Calculations on N substituting for O in Eu2OI2 (Ibam) (1 in 6) with DFT-PBEsol yield a substitution energy of 3.39 eV.

Calculations on Ga<sub>7</sub>Te<sub>10</sub> (#155) with PET-OMat-S+D3(BJ) (machine-learned potential) yield an energy of formation of -0.29 eV per atom. Experimentally, it has a formation enthalpy of -958 kJ/mol (relying on a tabulated enthalpy of Ga₂Te₃, at 298 K, by the electromotive force method).